DFT results

We ran r2SCAN on Hg4SSe2Te [Pmm2, No. 25] (in the unit cell of Cd4SSe2Te) and found that its calculated band gap is 0.00 eV.
We ran r2SCAN on RuCuAl2 [P63mc] and found that its calculated band gap is 0.00 eV.
When ordered SnSe0.5S1.5 [R-3m, No. 166] (-2.4% (0001) biaxial strain) is calculated with PBEsol, the calculated band gap is 0.59 eV.
When LaRh2In3 [P6/mmm, No. 191] is calculated with r²SCAN+SOC, the calculated band gap is 0.00 eV.
When Mn2CoSn [F-43m, No. 216] (-2.4% uniaxial deformation along [111]) is calculated with HSE03, the calculated band gap is 0.00 eV.
As measured, unstrained La4Ti3O12 (R-3) has a band gap of 3.95 eV (powder, diffuse reflectance onset). We ran PBEsol on La4Ti3O12 [R-3, No. 148] (-1.2% (11-20) biaxial strain) and found that its calculated band gap is 2.89 eV.
When ZrRuNiMg [F-43m, No. 216] (in the unit cell of ZrRuNiIn) is calculated with HSE06, the calculated band gap is 0.00 eV.
We ran HISS+SOC on In3Ga3SbAs5 [Pmm2, No. 25] and found that its calculated band gap is 0.66 eV.
When B7N4P3 [I-4m2, No. 119] is calculated with PBEsol, the calculated band gap is 0.49 eV.
Experiment gives BiSeBr (Pnma) an optical gap of 1.54 eV (light polarised E perpendicular to c). We ran SCAN+rVV10 on BiSeBr [P6_3mc, No. 186] and found that its calculated band gap is 1.44 eV.
When CuIn2BiSe2 [I-4m2, No. 119] is calculated with HISS, the calculated band gap is 0.00 eV.
We ran HSE06 on Ti2MoAl5 [Pmmm] and found that its calculated band gap is 0.00 eV.
We ran mBEEF on half-Heusler TiPtGe and found that its calculated band gap is 1.05 eV.
We ran HSE06 on Zr3Li3Cu2 [P-62m, No. 189] and found that its calculated band gap is 0.00 eV.
When CdPbSeTe [P3m1, No. 156] (4.5 GPa) is calculated with HSE06+D3(BJ), the calculated band gap is 0.37 eV.
When CdHgZn3Se5 [R3m, No. 160] is calculated with HSE06, the calculated band gap is 1.19 eV.
When unstrained HgS (P3221) is measured, the band gap is 2.0 eV. We ran HSE06+D3(BJ) on alpha-HgS (-0.75% uniaxial deformation along [0001]) and found that its calculated band gap is 2.27 eV.
When RbMg3ZnPAs2 [Pmm2, No. 25] (in the unit cell of CsMg3ZnPAs2) is calculated with vdW-DF3-opt1, the calculated band gap is 1.04 eV.
As measured, unstrained Nb2O5 (amorphous) has a band gap of 3.4 eV. When R-Nb2O5 [C2/m, No. 12] (-2% uniaxial deformation along [001]) is calculated with HISS, the calculated band gap is 4.33 eV.
Measurements on MgF2 (P42/mnm) find a band gap of 12.0 eV. We ran r²SCANh on sellaite (MgF2) (initial structure: rutile) and found that its calculated band gap is 9.19 eV.
When cubic RbMgCl3 (-0.5% (110) biaxial strain) is calculated with HSE06, the calculated band gap is 5.68 eV.
When Al6WO12 [R-3] is calculated with HSE06, the calculated band gap is 4.61 eV.
We ran HISS on RuTi3CN [Amm2, No. 38] and found that its calculated band gap is 0.00 eV.
When MgVI4 [R-3m, No. 166] (uniaxial [11-20] strain of +3.6%, laterally clamped) is calculated with PBE0 (remark: doubtful: the k-points may have missed a band edge, or a crossing of bands), the calculated band gap is 4.40 eV.